{"compound": "WMoSi", "space_group": "P3m1", "method": "PET-OMat-S (machine-learned potential)", "lowest zone-center optical phonon frequency (negative if imaginary) [cm^-1]": 63.55}
{"compound": "TiW", "space_group": "Cmmm, orthorhombic", "system": "-3% (001) biaxial strain", "method": "DFT-LDA", "density of states N(E) averaged over approximately EF ± 0.2 eV [states/eV per atom]": 1.424, "average Fermi velocity [10⁵ m/s]": 4.041}
{"compound": "MgPbZnS₃", "space_group": "Imm2, orthorhombic", "system": "under 2 GPa", "method": "GGA-PBE", "cell parameter a [Å]": 3.752, "cell parameter along the b axis [Å]": 5.627, "c-axis lattice parameter [Å]": 11.47, "density [g/cm3]": 5.389, "mean nearest-neighbour distance [Å]": 2.567, "shortest Mg–neighbor distance in the first coordination shell [Å]": 2.538}
{"compound": "β-Ge₃N₄", "space_group": "P6₃/m, hexagonal", "method": "r²SCAN", "remark": "without LO-TO splitting", "ω_max(Γ) [cm^-1]": 916, "experimental value": "Ge3N4 (Fd-3m): highest zone-centre phonon 856 cm⁻¹ (powder, Raman spectroscopy)"}
{"compound": "zinc-blende AlAs", "space_group": "F-43m", "system": "+1% biaxial strain in the (001) plane, other dimensions held", "method": "CHGNet 0.3.0 (machine-learned potential)", "lowest zone-center optical phonon frequency (negative if imaginary) [cm^-1]": 216.9}
{"compound": "WNbS₄", "space_group": "P6̄m2, hexagonal", "method": "r²SCAN", "density of states N(E) averaged over approximately EF ± 0.2 eV [states/eV per atom]": 0.413}
{"compound": "CoGa₂", "space_group": "P4/mmm, tetragonal", "system": "with the lattice vectors of AgGa₂", "method": "GGA-PBE", "remark": "without LO-TO splitting", "ω_max(Γ) [cm^-1]": 136}
{"compound": "Y₂HfZrO₇", "space_group": "Cm, monoclinic", "system": "with the lattice vectors of Y₂HfGeO₇", "method": "HSE", "calculated Eg^dir [eV]": 5.909}
{"compound": "GaAl6PAs6", "space_group": "Imm2", "system": "+1.5% shear strain between [010] and [100]", "method": "GGA-PBE", "remark": "doubtful", "me* [m₀]": 0.36}
{"compound": "Hf₄AuCu", "space_group": "C2/m, monoclinic", "system": "-2% (001) biaxial strain", "method": "GGA-PBEsol", "density of states N(E) averaged over approximately EF ± 0.2 eV [states/eV per atom]": 0.487, "ΔE vs. the undeformed cell [meV/atom]": 10.53, "mean in-plane normal stress in the tension-positive convention [GPa]": -4.485}
{"compound": "MgBeZn2S4", "space_group": "R3m", "method": "HSE", "calculated energy gap [eV]": 4.00}
{"compound": "In2GaSb3", "space_group": "Imm2", "method": "r²SCAN", "Debye temperature from elastic constants [K]": 219.2}
{"compound": "WMoTe₄", "system": "nanosheet", "method": "GGA-PBEsol", "EA [eV]": 3.75}
{"compound": "GeZr₂O₆", "space_group": "C222, orthorhombic", "method": "MACE-MPA-0 (machine-learned potential)", "remark": "without LO-TO splitting", "ω_max(Γ) [cm^-1]": 865}
{"compound": "C15 CaPd₂", "space_group": "Fd3̄m, cubic", "system": "with the lattice vectors of EuPd₂", "method": "r²SCAN+rVV10", "density of states N(E) averaged over approximately EF ± 0.2 eV [states/eV per atom]": 0.509}
{"compound": "BaCuSeF", "space_group": "P4/nmm, tetragonal", "method": "GGA-PBEsol", "remark": "without LO-TO splitting", "ω_max(Γ) [cm^-1]": 272}